Simulation summary

Calculations on RhAuGe2 in Pmn21 with PBE yield a density of states within about 0.2 eV of the Fermi level of 0.309 states/eV per atom.

With PET-OMat-S (machine-learned potential), we obtain for AlLaFe2O6 in R3 an elastic constant C44 of 53.22 GPa, a Poisson's ratio (Hill average) of 0.314, a longitudinal speed of sound in a polycrystal of 6.708 km/s, a transverse speed of sound in a polycrystal of 3.495 km/s and an elastic Debye temperature of 516.5 K.

Calculations on rhombohedral PdAu in R-3m, no. 166 (+0.75% biaxial strain in the (0001) plane) with PBEsol yield a volume of 15.8 Å³/atom.

With PBEsol, we obtain for cubic LiPtGa2 in Fm-3m, no. 225 a density of states within about 0.2 eV of the Fermi level of 0.224 states/eV per atom, a mean Fermi velocity of 10.75 10⁵ m/s, a Drude plasma energy (mean over directions) of 7.154 eV and a resistivity times mean free path, ρλ (mean over directions) of 11.00 10⁻¹⁶ Ω m².

With PBEsol, we obtain for orthorhombic BaSrSn2S6 in Imm2, no. 44 a lowest optical phonon at the zone centre (negative if imaginary) of -86.13 cm⁻¹.

With r2SCAN, we obtain for rhombohedral MgZn4O5 in R-3m, no. 166 (remark: doubtful) a hole mass (harmonic mean over directions) of 1.111 m_e.

Calculations on orthorhombic V2RuCoSi2 in Pmn2_1, no. 31 (+2.4% shear strain between [010] and [001]) with PBE yield a mean distance to the nearest neighbour of 2.381 Å, a shortest distance from V to its first shell of neighbours of 2.528 Å and a longest distance from V to its first shell of neighbours of 2.906 Å.

Experimentally, CaFe2P2 (I4/mmm) has a volume of 14.84 Å³/atom (diffraction). With PBEsol, we obtain for tetragonal CaFe2P2 in I4/mmm, no. 139 a volume of 13.8 Å³/atom.

Calculations on CeRhCd2In3 in P-4m2 (+2% biaxial strain in the (100) plane) with PBEsol yield a volume of 23.0 Å³/atom.

With RPBE, we obtain for hexagonal Ti4GaC2Bi in P-6m2, no. 187 (+0.75% uniaxial strain along [0001]) a volume of 15.4 Å³/atom.

Calculations on antifluorite Na2O (+4.5% shear strain between [001] and [110]) with r²SCAN+D3(BJ) (remark: doubtful) yield a hole mass (harmonic mean over directions) of 1.751 m_e.

Calculations on tetragonal ScYN2 in P4/mmm, no. 123 with LAK (remark: doubtful) yield a mean electron effective mass of 0.25 m_e.

Calculations on trigonal CrTi4NbN6 in P-3m1, no. 164 with PBEsol yield a lattice constant a of 2.987 Å, a lattice constant c of 14.52 Å, a density of 6.222 g/cm³, a mean distance to the nearest neighbour of 2.093 Å, a shortest distance from Cr to its first shell of neighbours of 2.049 Å and a longest distance from Cr to its first shell of neighbours of 2.049 Å.

Calculations on rhombohedral Li2PtPdZn4 in R-3m, no. 166 (-1% uniaxial strain along [11-20]) with LDA yield a lattice constant c of 20.58 Å, a density of 9.142 g/cm³, a mean distance to the nearest neighbour of 2.564 Å, a shortest distance from Pd to its first shell of neighbours of 2.567 Å, a longest distance from Pd to its first shell of neighbours of 2.572 Å and a mean transverse strain of 0.454 %.

With LAK, we obtain for ScBi2TiO6 in R3 a density of states within about 0.2 eV of the Fermi level of 0.210 states/eV per atom.

Calculations on Ru4Pt2NiAl7 in P4mm (+2.4% uniaxial strain along [110]) with LDA yield a density of states within about 0.4 eV of the Fermi level of 0.452 states/eV per atom.

In the lab, unstrained TiSe2 (hexagonal, P-3m1) shows a density of 5.26 g/cm³. In the lab, unstrained TiSe2 (octahedral, P-3m1) shows a = 3.535, c = 6.004 Å. Calculations on 1T-TiSe2 (-1% biaxial strain in the (0001) plane) with r²SCAN+D3(BJ) yield a lattice constant a of 3.500 Å, a lattice constant c of 6.072 Å, a density of 5.306 g/cm³, a mean distance to the nearest neighbour of 2.538 Å, a shortest distance from Ti to its first shell of neighbours of 2.538 Å and a longest distance from Ti to its first shell of neighbours of 2.538 Å.

When unstrained TiN (Fm-3m) is measured, the volume is 9.51 Å³/atom (diffraction). With PET-OMAD-S (machine-learned potential), we obtain for rock-salt TiN in Fm-3m, no. 225 (+1.5% biaxial strain in the (001) plane) a volume of 9.5 Å³/atom.

With PBE+rVV10L, we obtain for rhombohedral PbHgI4 in R-3m, no. 166 a volume of 40.0 Å³/atom.

With PBEsol, we obtain for rhombohedral RuFe3C4 in R3, no. 146 a lattice constant a of 5.883 Å, a lattice constant c of 7.039 Å, a density of 7.477 g/cm³, a mean distance to the nearest neighbour of 1.891 Å, a shortest distance from C to its first shell of neighbours of 1.878 Å and a longest distance from C to its first shell of neighbours of 2.019 Å.

With r2SCAN, we obtain for rhombohedral HfCr4C5 in R-3m, no. 166 (remark: doubtful) a density of states within about 0.2 eV of the Fermi level of 0.306 states/eV per atom.

With PBEsol, we obtain for tetragonal Ti2PtCo in P4/mmm, no. 123 a volume of 14.0 Å³/atom.

Calculations on monoclinic TaMo5N6 in C2/m, no. 12 (at 2 GPa) with PBEsol yield a volume of 9.9 Å³/atom.

When unstrained SiC (3C, F-43m) is measured, the smallest direct gap is 5.8 eV (X5v-X1c critical point transition, assigned with band calculation, reflectivity). With GFN1-xTB (tight binding), we obtain for 27R-SiC (+0.8% uniaxial strain along [11-20]) a computed smallest direct gap of 3.111 eV.

With r2SCAN, we obtain for SnPbZrTiO6 in Imm2 (-2.4% biaxial strain in the (001) plane) a computed smallest direct gap of 2.669 eV.

Calculations on Be in P63/mmc (+1.6% biaxial strain in the (0001) plane) with AM05 (remark: doubtful; without LO-TO splitting) yield a highest zone-center phonon frequency of 796 cm-1.

Calculations on ScInN2 in R-3m with PBE yield a volume of 12.2 Å³/atom.

Calculations on trigonal InGa2As2Sb in P3m1, no. 156 (+2% biaxial strain in the (10-10) plane, other dimensions held) with LDA yield a computed band gap of 0.00 eV.

Calculations on tetragonal ThPt2Si2 in I4/mmm, no. 139 with r2SCAN yield a volume of 18.0 Å³/atom.

Experiment gives NaBr (Fm-3m) a volume of 26.65 Å³/atom (305 K, diffraction). Calculations on NaCl-type NaBr with PBEsol yield a volume of 26.1 Å³/atom.

With EAM (force field), we obtain for monoclinic CuCo2Ni3 in C2/m, no. 12 a shear modulus (Hill average) of 75.11 GPa and a Young's modulus (Hill average) of 196.7 GPa.

Calculations on tetragonal CaZn2Ga2 in P4/nmm, no. 129 with SevenNet-l3i5 (machine-learned potential) yield a lowest optical phonon at the zone centre (negative if imaginary) of 34.25 cm⁻¹.